[HISS] Mo3Se4 (#148): calculated widest gap in the density of states around EF = 1.711 eV, calculated energy separation between the highest filled and lowest empty states = 0.112 eV [experimental value: band gap = 0 eV (Chevrel phase, a metal, no gap)]
[GGA-PBEsol] Al2As7Ga6Sb (#25): calculated widest gap in the density of states around EF = 0.520 eV, calculated energy separation between the highest filled and lowest empty states = 0.520 eV
[HSE] TiGeO4 (Pmmm), Ga substituting for Ti (site 1 of 2), 1 in 8: calculated widest gap in the density of states around EF = 2.940 eV, calculated energy separation between the highest filled and lowest empty states = 0.000 eV
[evGW@r2SCAN] Sr2SnO4 (distrontium stannate) (#138): calculated widest gap in the density of states around EF = 5.451 eV, calculated energy separation between the highest filled and lowest empty states = 5.451 eV [experimental value: Sr2SnO4 (Cmce): optical gap = 4.6 eV (roughly, at an unstated temperature, by optical absorption)]
[HISS] Rb2ZnP2Se6 (P-1), Cl substituting for Se (site 5 of 6), 1 in 24: calculated widest gap in the density of states around EF = 1.535 eV, calculated energy separation between the highest filled and lowest empty states = 1.514 eV, net spin magnetic moment per cell = 1 Bohr magnetons, largest atomic spin magnetic moment = 0.267 Bohr magnetons
[HSE] CdPbS2 (#8): calculated widest gap in the density of states around EF = 1.670 eV, calculated energy separation between the highest filled and lowest empty states = 1.670 eV
[HSE] F6InMnV (#149), neutral point defect F_{i}, supercell of 27 atoms (remark: doubtful): calculated widest gap in the density of states around EF = 1.982 eV
[HSE] BaCu2S2 (I4/mmm) (remark: doubtful): calculated widest gap in the density of states around EF = 1.469 eV [experimental value: BaCu2S2 (phase not stated): band gap = 2.3 eV]
[GGA-PBEsol] LaLuO3 (lanthanum lutetium oxide) (#148), neutral point defect Vac_{La}, supercell of 30 atoms (remark: doubtful: the moment doesn't fit the electron count, so bands are partly filled on this k-mesh): calculated widest gap in the density of states around EF = 3.938 eV, calculated energy separation between the highest filled and lowest empty states = 0.000 eV [experimental value: undoped LaLuO3 (perovskite, Pnma): optical gap = 5.6 eV]
[B3PW91] BeCd3Te4 (#215): calculated widest gap in the density of states around EF = 2.381 eV, calculated energy separation between the highest filled and lowest empty states = 2.381 eV
[optPBE-vdW] wurtz-stannite Cu2MgS4Si: calculated widest gap in the density of states around EF = 1.650 eV, calculated energy separation between the highest filled and lowest empty states = 1.650 eV [experimental value: band gap = 3.2 eV (powder, UV/Vis/NIR diffuse reflectance)]
[HSE] Sc2Ga3AlN6 (C2/m), C substituting for N (next to 2 Al, 1 Ga and 3 Sc), 1 in 18: calculated widest gap in the density of states around EF = 2.336 eV, calculated energy separation between the highest filled and lowest empty states = 0.000 eV
[HSE] Zr2SSe3, As substituting for Se (site 3 of 3) in a sheet, 1 in 18 (remark: doubtful: the k-mesh, or the interpolation on it, may be too coarse): calculated widest gap in the density of states around EF = 1.064 eV
[HSE] AlAs8Ga4In3 (#8), neutral point defect Vac_{In} (site 2 of 3), supercell of 32 atoms: calculated widest gap in the density of states around EF = 0.691 eV, calculated energy separation between the highest filled and lowest empty states = 0.000 eV
[GAM] Ac2ClNO (#156), neutral point defect N_{i}, supercell of 30 atoms: calculated widest gap in the density of states around EF = 0.551 eV, calculated energy separation between the highest filled and lowest empty states = 0.180 eV
[r2SCAN+D3(BJ)] CdMg3O6Zn2 (#21), neutral point defect Cd_{Zn}, supercell of 24 atoms: calculated widest gap in the density of states around EF = 1.968 eV, calculated energy separation between the highest filled and lowest empty states = 1.968 eV
[GGA-PBEsol] Al4As4GaN (#8): calculated widest gap in the density of states around EF = 0.448 eV, calculated energy separation between the highest filled and lowest empty states = 0.448 eV
[HSE] Sr2PAt (R-3m), Si substituting for P, 1 in 7 (remark: doubtful): calculated widest gap in the density of states around EF = 0.982 eV
[r2SCAN+rVV10] O6SnSr4 (#167), point defect Pb_{Sn}, 1 out of 4: calculated widest gap in the density of states around EF = 3.162 eV, calculated energy separation between the highest filled and lowest empty states = 3.162 eV
[GGA-PBEsol] CdI2 (cadmium diiodide), neutral point defect Vac_{I} in a sheet, supercell of 36 atoms: calculated widest gap in the density of states around EF = 2.353 eV, calculated energy separation between the highest filled and lowest empty states = 0.000 eV
[HSE] Mg2NiO4 (#74), point defect Cu_{Ni}, 1 out of 4: calculated widest gap in the density of states around EF = 1.184 eV, calculated energy separation between the highest filled and lowest empty states = 1.184 eV, net spin magnetic moment per cell = 0.999 Bohr magnetons, largest atomic spin magnetic moment = 0.441 Bohr magnetons
[r²SCAN] Mg4S5Se3Zn4 (#156): calculated widest gap in the density of states around EF = 2.245 eV, calculated energy separation between the highest filled and lowest empty states = 2.245 eV
[DD-PBE0] BrClLi2 (#115), point defect S_{Br}, 1 out of 8: calculated widest gap in the density of states around EF = 3.835 eV, calculated energy separation between the highest filled and lowest empty states = 3.312 eV, net spin magnetic moment per cell = 1 Bohr magnetons, largest atomic spin magnetic moment = 0.513 Bohr magnetons
[TASK] CrPd2O6, sheet: calculated widest gap in the density of states around EF = 0.971 eV, calculated energy separation between the highest filled and lowest empty states = 0.000 eV
[DSH] wolframite-type magnesium wolframate: calculated widest gap in the density of states around EF = 6.011 eV, calculated energy separation between the highest filled and lowest empty states = 6.011 eV [experimental value: band gap = 4.06 eV (wolframite, monoclinic)]
[HSE12] HfMo2O8, neutral O vacancy (2-fold site) in a sheet, 33-atom cell: calculated widest gap in the density of states around EF = 2.751 eV, calculated energy separation between the highest filled and lowest empty states = 2.598 eV
[DD-r2SCANH] CsH3Mg (#166), point defect Na_{Mg} (site 1 of 2), x_Na = 16.7%: calculated widest gap in the density of states around EF = 3.678 eV, calculated energy separation between the highest filled and lowest empty states = 0.000 eV, net spin magnetic moment per cell = 1 Bohr magnetons, largest atomic spin magnetic moment = 0.064 Bohr magnetons
[HSE06+D3(BJ)] LiTlCl4 (C2/m): calculated widest gap in the density of states around EF = 3.253 eV, calculated energy separation between the highest filled and lowest empty states = 3.253 eV
[HSE] AlGaPSb (#10): calculated widest gap in the density of states around EF = 0.225 eV, calculated energy separation between the highest filled and lowest empty states = 0.225 eV
[HSE] F3KOTe (#4): calculated widest gap in the density of states around EF = 6.009 eV, calculated energy separation between the highest filled and lowest empty states = 6.009 eV
[HSE] PbFCl-type CaHCl (P4/nmm), Se substituting for Cl, 1 in 16: calculated widest gap in the density of states around EF = 3.140 eV, calculated energy separation between the highest filled and lowest empty states = 1.641 eV, net spin magnetic moment per cell = 1 Bohr magnetons, largest atomic spin magnetic moment = 0.622 Bohr magnetons
[r²SCAN] BHO4Zn2 (#4), point defect Cu_{Zn} (site 2 of 2), 1 out of 8 (remark: doubtful): calculated widest gap in the density of states around EF = 1.790 eV [experimental value: undoped BHO4Zn2 (P21): band gap = 5.33 eV (powder, 295 K, diffuse reflectance)]